Calculated properties

DFT-HSE06 gives HgInGaS₄ in I-4 a theoretical direct gap Eg^dir of 2.39 eV. DFT-HSE06 predicts that InSbO₄ in P2/c has a theoretical direct gap Eg^dir of 3.09 eV. DFT-HSE06 gives RbPbSnTe₂Cl in Pmn2₁ a theoretical direct gap Eg^dir of 1.21 eV and a mass per unit volume of 5.41 g cm⁻³. DFT-HSE06 gives Ba₂ZnN₂ in I4/mmm a theoretical direct gap Eg^dir of 1.28 eV. DFT-r2SCAN gives Cd₃TeO₆ in R-3 a theoretical direct gap Eg^dir of 1.42 eV. DFT-HSE06 predicts that RbPb₂Br₅ in I4/mcm has a theoretical direct gap Eg^dir of 3.96 eV. Experiment gives it an optical gap of 3.36 eV (tetragonal (NH4)Pb2Br5 type, powder, 300 K, diffuse reflectance UV-Vis). DFT-HSE06 predicts that tetragonal BaO₂ has a theoretical direct gap Eg^dir of 3.82 eV. r2SCAN+rVV10 predicts that Nd2O2Te in I4/mmm (remark: 4f levels left out) has a theoretical direct gap Eg^dir of 2.62 eV. DFT-HSE06 predicts that Be₇Te₅Se₂ in P2₁ has a theoretical direct gap Eg^dir of 3.27 eV, a mass per unit volume of 4.92 g cm⁻³ and a signed distance to the hull of all other phases (positive above) of 23 meV atom⁻¹. DFT-HSE06 predicts that BaCu4S3 in Cmcm has a theoretical direct gap Eg^dir of 1.20 eV. r2SCAN+rVV10 predicts that LaP₂ in P2₁/c has a theoretical direct gap Eg^dir of 1.07 eV. r2SCAN+rVV10 predicts that ordered Hg₀.₅Cd₀.₅O in C2/m has a theoretical direct gap Eg^dir of 1.07 eV.